DFT results

compound, space group, method, V/N [Å³ per atom], measured
Ru2Be, #70, LDA, 11.1, -
Zn2W3O8, #160, r2SCAN, 11.5, -
montroydite (HgO), #62, r2SCAN+rVV10, 16.7, volume 16.07 Å³/atom (diffraction)
NaYCl4, #13, r2SCAN+rVV10, 26.6, -
YbCu3Mn4O12, Im-3, r2SCAN, 9.4, -
AgCoCl4, #10, r2SCAN+U, 23.8, -
Cs2AgAuCl6, #127, r2SCAN+rVV10, 32.8, Cs2AgAuCl6 (Fm-3m): volume 28.53 Å³/atom (diffraction)
Na2CuFe3O8, Pm, r2SCAN, 11.4, -